{"formula": "Zr2RePd", "sg": "Fm-3m", "xc": "r2SCAN+rVV10", "volume per atom [Å³ per atom]": 17.9}
{"formula": "CsCaAl6Si2", "sg": "P4/mmm", "xc": "PBE", "volume per atom [Å³ per atom]": 24.1}
{"formula": "YFeC2", "sg": "Amm2", "xc": "r²SCAN", "volume per atom [Å³ per atom]": 12.4}
{"formula": "Pd5B", "sg": "Cmcm", "xc": "r²SCAN", "volume per atom [Å³ per atom]": 13.6}
{"formula": "monoclinic sodium yttrium chloride", "sg": "P21/c", "measured": "volume 25.23 Å³/atom (293 K, diffraction)", "xc": "r2SCAN+rVV10", "volume per atom [Å³ per atom]": 24.3}
{"formula": "PbCuI3", "sg": "C2/m", "xc": "r2SCAN+rVV10", "volume per atom [Å³ per atom]": 36.5}
{"formula": "Zr2AsS2", "sg": "R-3m", "xc": "r2SCAN+rVV10", "volume per atom [Å³ per atom]": 21.8}
{"formula": "Na6AuSc5O12", "sg": "P-1", "xc": "r²SCAN", "volume per atom [Å³ per atom]": 12.0}
{"formula": "Y4Ni2ZnSn", "sg": "I4/mcm", "xc": "r²SCAN", "volume per atom [Å³ per atom]": 23.6}
{"formula": "K3ScBr6", "sg": "R-3", "xc": "r2SCAN+rVV10", "volume per atom [Å³ per atom]": 34.6}
{"formula": "manganese(III) oxychloride (MnOCl)", "sg": "P21/m", "xc": "r2SCAN+rVV10", "volume per atom [Å³ per atom]": 16.4}
{"formula": "Cs2Pt3Si4", "sg": "Ibam", "case": "no spin", "xc": "r2SCAN+rVV10", "volume per atom [Å³ per atom]": 25.7}
{"formula": "SrCaSi2N4", "sg": "I-4", "xc": "r²SCAN", "volume per atom [Å³ per atom]": 12.6}
{"formula": "Cu2ZrSn", "sg": "P63/mmc", "xc": "r²SCAN", "volume per atom [Å³ per atom]": 16.8}
{"formula": "SrRuSi", "sg": "P4/nmm", "case": "no spin", "xc": "PBE", "volume per atom [Å³ per atom]": 25.0}
{"formula": "RhIr2Te4Se2", "sg": "C2/m", "xc": "PBEsol", "volume per atom [Å³ per atom]": 21.9}